{"compound": "TiV₂", "space_group": "Fd-3m, #227", "system": "-0.75% uniaxial strain along [111]", "method": "r2SCAN", "lattice constant a [Å]": 7.096, "density [g/cm³]": 5.567, "mean distance to the nearest neighbour [Å]": 2.643, "shortest distance from Ti to its first shell of neighbours [Å]": 2.930, "longest distance from Ti to its first shell of neighbours [Å]": 3.083, "mean transverse strain [%]": 0.441}
{"compound": "tungsten(IV) telluride", "system": "free-standing 2D crystal", "method": "PBE", "lattice constant a [Å]": 3.559, "mean distance to the nearest neighbour [Å]": 2.743, "height between the outermost atoms [Å]": 3.636, "shortest distance from W to its first shell of neighbours [Å]": 2.743, "longest distance from W to its first shell of neighbours [Å]": 2.743}
{"compound": "ordered W₀.₅Mo₀.₅Se₂", "space_group": "Pmmn, #59", "system": "+0.5% biaxial strain in the (010) plane", "method": "PBE+D3(BJ)", "lattice constant a [Å]": 3.296, "lattice constant b [Å]": 12.73, "lattice constant c [Å]": 5.711, "density [g/cm³]": 8.255, "mean distance to the nearest neighbour [Å]": 2.534, "shortest distance from Mo to its first shell of neighbours [Å]": 2.533}
{"compound": "Pb₂HfNbO₆", "space_group": "Fm-3m, #225", "method": "r2SCAN", "lattice constant a [Å]": 8.179, "density [g/cm³]": 9.491, "mean distance to the nearest neighbour [Å]": 2.198}
{"compound": "spinel magnesium gallium oxide", "space_group": "Fd-3m, #227", "system": "at 1.5 GPa", "method": "PBEsol", "lattice constant a [Å]": 8.342, "density [g/cm³]": 5.212, "mean distance to the nearest neighbour [Å]": 1.975, "shortest distance from Mg to its first shell of neighbours [Å]": 1.965, "longest distance from Mg to its first shell of neighbours [Å]": 1.965, "change in volume [%]": -0.824, "experiment": "MgGa2O4 (spinel, Fd-3m) at ambient pressure: a = 8.281 Å (single crystal, mainly inverse cation distribution), density 5.298 g/cm³ (X-ray density)"}
{"compound": "ordered Cd₀.₂₅Zn₀.₇₅O", "space_group": "R3m, #160", "system": "+0.75% biaxial strain in the (0001) plane", "method": "PBEsol", "lattice constant a [Å]": 3.310, "lattice constant c [Å]": 32.73, "density [g/cm³]": 5.977, "mean distance to the nearest neighbour [Å]": 1.989, "shortest distance from O to its first shell of neighbours [Å]": 1.943, "longest distance from O to its first shell of neighbours [Å]": 2.201}
{"compound": "GeSiCSn", "space_group": "Pm, #6", "system": "-1% biaxial strain in the (010) plane", "method": "PBEsol", "lattice constant a [Å]": 6.633, "lattice constant b [Å]": 3.298, "lattice constant c [Å]": 6.694, "density [g/cm³]": 5.380, "mean distance to the nearest neighbour [Å]": 2.092, "shortest distance from Si to its first shell of neighbours [Å]": 1.836}
{"compound": "Fe₂CoNi", "space_group": "P4/mmm, #123", "method": "PBEsol", "lattice constant a [Å]": 2.480, "lattice constant c [Å]": 21.03, "density [g/cm³]": 8.828, "mean distance to the nearest neighbour [Å]": 2.475}
{"compound": "ordered Cd₀.₅Zn₀.₅O", "space_group": "P-4m2, #115", "method": "PBE", "lattice constant a [Å]": 3.424, "lattice constant c [Å]": 4.968, "density [g/cm³]": 5.981, "mean distance to the nearest neighbour [Å]": 2.069}
{"compound": "orthorhombic magnesium germanium nitride", "system": "-1% biaxial strain in the (001) plane", "method": "LDA", "lattice constant a [Å]": 5.405, "lattice constant b [Å]": 6.500, "lattice constant c [Å]": 5.169, "density [g/cm³]": 4.570, "mean distance to the nearest neighbour [Å]": 1.891, "shortest distance from N to its first shell of neighbours [Å]": 1.837, "experiment": "MgGeN2 (wurtzite-derived orthorhombic, Pna21): a = 5.494, b = 6.611, c = 5.166 Å (powder, on the paper's own axes); unstrained MgGeN2 (Pna21): density 4.41 g/cm³ (X-ray density, X-ray powder diffraction)"}
{"compound": "Hg4ZnSe5", "space_group": "R3m", "method": "PBEsol", "lattice constant a [Å]": 4.269, "lattice constant c [Å]": 52.55, "density [g/cm³]": 7.584, "mean distance to the nearest neighbour [Å]": 2.592, "shortest distance from Zn to its first shell of neighbours [Å]": 2.441, "longest distance from Zn to its first shell of neighbours [Å]": 2.549}
{"compound": "Mo", "space_group": "Im-3m", "method": "PBEsol", "lattice constant a [Å]": 3.132, "density [g/cm³]": 10.37, "mean distance to the nearest neighbour [Å]": 2.713, "experiment": "a = 3.14 Å, density 10.2 g/cm³ (bc cubic, 293 K)"}